| Formula | Symmetry | System | Method | Remark | Result | lab value |
|---|---|---|---|---|---|---|
| KYTi2O6 | Amm2 | on the lattice of KLaTi2O6 | PBE | - | electron effective mass m* 1.50 m0 | - |
| CuMg4O5 | #139 | (001)-plane biaxial strain: -2% | PBEsol | - | ε⊥ (normal to the (001) plane) 1.741 % | - |
| MgCa | #74 | - | MACE-MPA-0 (machine-learned potential) | - | energy relative to the R-3m ordering -36.30 meV atom⁻¹ | - |
| ZrPtS4 | P2/c | at 2 GPa | PBE+D3(BJ) | - | unit cell dimension a 5.498 angstrom; b-axis length 6.827 angstrom; cell length c 6.114 angstrom; density ρ 6.002 g/cm^3; ⟨dNN⟩ 2.434 angstrom; shortest S–neighbor distance in the first coordination shell 2.392 angstrom | - |
| NbW2S5Se | - | sheet, -3% uniaxial strain along a shortest lattice vector | PBE | - | resulting in-plane strain in the transverse direction 0.667 % | - |
| Pb2MgSe2Te | #44 | (010)-plane biaxial strain: -0.75% | PBEsol | - | longest Pb–X distance (X = first-shell neighbor) 3.222 angstrom; ε⊥ (normal to the (010) plane) 0.171 % | - |
| ordered W0.5Mo0.5O2 | #187 | uniaxial ε_[1-100] = +1%, ε⊥ = 0 | HSE06 | - | computed energy band gap 0.85 eV | - |
| HfZnO3 | #161 | +1.5% [11-20]/[0001] shear strain | PBEsol | - | electron effective mass m* 0.39 m0 | - |
| NiCo2RuSi8 | #10 | - | PBE | - | mean density of states in a window of roughly ±0.4 eV centred on EF 0.340 states/eV per atom | - |
| NbAl5 | P6322 | +1.6% uniaxial strain along [0001] | PBE | - | V/N 16.5 A^3/atom | - |
| CrSi2 | Fm-3m | - | PBEsol | - | minimum optical phonon frequency ω_min at the Γ point (imaginary modes negative) 251.9 cm^-1 | - |
| LaBaLiTeO6 | #216 | - | PBE | - | V/N 13.1 A^3/atom | - |
| PtMoSe2Te2 | - | nanosheet | LDA | doubtful: it includes the strain energy of another functional's geometry | E_f -0.19 eV/atom | - |
| Ba2TaSnO6 | P4/mmm | - | LAK | doubtful: it includes the strain energy of another functional's geometry | E_f -2.86 eV/atom | - |
| ordered Ta0.25Nb0.75Se2 | #10 | - | PBE | - | mean density of states in a window of roughly ±0.4 eV centred on EF 0.637 states/eV per atom | - |
| TaLiO3 | #62 | - | r2SCAN | - | relative energy vs. the R3c polymorph 111.3 meV atom⁻¹ | - |
| Mg3Hg3Zn2Se8 | Cmm2 | on the lattice of Cd3Hg3Zn2Se8 | PBEsol | - | computed Eg (direct) 0.504 eV | - |
| AlCu2Ni | #166 | - | EAM (force field) | - | polycrystalline shear modulus in the Voigt-Reuss-Hill approximation 26.96 GPa; VRH-averaged elastic modulus E 72.46 GPa; C11 124.7 GPa; C12 56.23 GPa; C13 43.54 GPa; C33 160.9 GPa | - |
| MgGeN2 | #166 | - | PBE0@PBE | - | computed Eg (direct) 4.842 eV | MgGeN2 (Pna21): band gap 4.28 eV (film, optical transmittance) |
| Mn2FeNi9 | Cmmm | - | MACE-MPA-0 (machine-learned potential) | - | E_f -0.12 eV/atom | - |
| Al2Se3 | #146 | - | GW (G0W0@PBE) | - | computed energy band gap 2.43 eV | Al2Se3 (α): band gap 3.1 eV |
| Al4PAs2Sb | P3m1 | on the lattice of Ga4PAs2Sb | MACE-MPA-0+D3(BJ) (machine-learned potential) | - | C44 30.49 GPa; ν_VRH 0.315; polycrystalline P-wave velocity 5.883 km s⁻¹; transverse acoustic velocity vT in polycrystalline form 3.057 km s⁻¹; Debye temperature ΘD from the average sound velocity 354.8 K | - |
| RuPdNi2Ge4 | Pm | -2.25% biaxial strain in the (001) plane | r2SCAN | - | mean density of states in a window of roughly ±0.2 eV centred on EF 0.296 states/eV per atom; E(ε) − E(0) 11.37 meV atom⁻¹; ⟨σ∥⟩ (tension positive) -5.691 GPa | - |
| GeSb2SeTe3 | - | nanosheet, under an in-plane biaxial strain of +2% | PET-OMAD-S (machine-learned potential) | - | minimum optical phonon frequency ω_min at the Γ point (imaginary modes negative) 32.76 cm^-1 | - |
| Al8C3Ge3 | #12 | - | PW91 | - | mean density of states in a window of roughly ±0.4 eV centred on EF 0.217 states/eV per atom | - |
| W2TiVO8 | Cmm2 | - | PBEsol | - | computed energy band gap 0.00 eV | - |
| Hf2CB | #166 | - | LDA | - | V/N 12.7 A^3/atom | - |
| CaZnAsI | Pmm2 | - | WC | - | E_f -0.76 eV/atom | - |
| Cs2K2Mn3O6 | C2/m | - | PBE+U | - | V/N 22.2 A^3/atom | - |
| Cs2KGaF6 | Fm-3m | - | HSE06 | - | computed energy band gap 8.17 eV | - |
| Ca2BiNbO6 | Pmm2 | - | PBEsol | - | unit cell dimension a 3.869 angstrom; b-axis length 7.773 angstrom; cell length c 5.449 angstrom; density ρ 4.844 g/cm^3; ⟨dNN⟩ 2.042 angstrom | - |
| MoSnS4 | - | nanosheet | PBE | - | workfunction 5.69 eV | - |